Computed values

With PBEsol, we obtain for ScVNO in R3m (remark: doubtful) a V/N of 9.7 A^3/atom.
With PBE, we obtain for a La-on-Mg substitution in MgZn2O3 in P21 (1 of 4 replaced) a substitution energy E_sub of 0.15 eV.
With PBE, we obtain for hcp cobalt metal in P63/mmc a V/N of 10.8 A^3/atom. When Co (P63/mmc) is measured, the volume is 11.08 Å³/atom (diffraction).
With PBEsol, we obtain for HfZrTi2Ge2Si6 in C2 a V/N of 15.4 A^3/atom.
With rigid-ion Morse (force field), we obtain for SnSiGe2O8 in Immm a V/N of 9.8 A^3/atom.
Calculations on a (100) slab of Sc2S2Se in I-4m2 (slab thickness = 7.6 Å) with HSE06+D3(BJ) yield a calculated band gap of 1.33 eV.
With PBE, we obtain for a sheet of Mg2Sb2SeS5 a maximum zone-centre phonon frequency ω_max of the modelled cell of 362.2 cm-1.
Calculations on a (100) slab of Fe5Ni2 in C2/m (slab thickness = 12.2 Å) with PBE (remark: doubtful: it includes the strain energy of another functional's geometry) yield a surface energy σ of 2.60 J m-2.
Calculations on a (010) slab of TaWMo in Amm2 (slab thickness = 6.8 Å) with PBEsol yield a work function φ of 4.86 eV.
With HSE06@PBE, we obtain for a (11-20) slab of AlBNP in P3m1 (slab thickness = 7.9 Å) an E_vac − E_VBM of 5.64 eV.
Calculations on ZrOTe in P213 with r2SCAN yield a V/N of 18.7 A^3/atom.
With PBE+D3, we obtain for a Ga-on-Si substitution in beta-trisilicon tetranitride in P63/m (1 of 12 replaced) (remark: doubtful: the moment doesn't fit the electron count, so bands are partly filled on this k-mesh) a calculated largest eigenvalue gap in the neighborhood of the Fermi level of 4.082 eV and a calculated gap between the highest occupied and lowest unoccupied levels of 0.000 eV. Experiment gives undoped Si3N4 (amorphous) a band gap of 5.0 eV (298 K).
Calculations on Ge4SSeTe2 in Pm (-1.5% biaxial strain in the (010) plane, indexed on the ordered cell) with HSE06@PBE yield a calculated largest eigenvalue gap in the neighborhood of the Fermi level of 0.338 eV and a calculated gap between the highest occupied and lowest unoccupied levels of 0.338 eV.
With PET-MAD-S 1.6 (machine-learned potential), we obtain for Au3In in Pmmn a V/N of 18.7 A^3/atom. In the lab, it shows a volume of 17.98 Å³/atom (diffraction).
Calculations on ScIn2GaN4 in P3m1 with PBE0 yield a calculated largest eigenvalue gap in the neighborhood of the Fermi level of 2.721 eV and a calculated gap between the highest occupied and lowest unoccupied levels of 2.721 eV.
With PBEsol, we obtain for a (110) slab of zinc-blende SiGe (H-capped slab of thickness 11.8 Å) a slab thickness between the outermost non-H nuclei of 9.768 Å and a shortest distance between non-H atoms of 2.390 Å.